WC run on TiNiSi4 (Amm2), at p = 4 GPa finished: near-Fermi-level density of states (DOS, window half-width ≈ 0.2 eV) = 0.572 states/eV per atom
Tersoff (force field) run on 24R-SiC (R3m) finished: mean atomic volume = 10.4 Å³/atom [experiment: volume = 10.37 Å³/atom (24-layer polytype, diffraction)]
PBEsol run on O2-LiCoO2 (P63mc), ε_biax = -2.25% in the (0001) plane (remark: doubtful) finished: theoretical minimum direct band gap = 1.062 eV
PBE+U run on Ca2CrSbO5 (Ima2) finished: theoretical k-mesh bandgap (can be wider than the actual bandgap, values under 0.1 eV given as 0) = 1.33 eV
GFN1-xTB (tight binding) run on ordered InP0.5As0.5 (P-4m2), -1% strain applied along the [001] axis finished: energy relative to the unstrained structure = 0.303 meV per atom, longitudinal stress in uniaxial tension (+) or compression (−) = -0.353 GPa
PBEsol run on rutile GeO2 (P42/mnm), ε_biax = -1% in the (001) plane finished: static k value = 13.4 [experiment: unstrained GeO2 (P42/mnm): static permittivity = 14.5 (single crystal, in the basal plane, infrared reflectance)]
PBE+D4 run on KLi6BiO6 (R-3m), +0.5% strain applied along the [1-100] axis finished: electron band mass = 0.49 m0
PBE run on AgCaLaTeO6 (F-43m) finished: mean atomic volume = 14.4 Å³/atom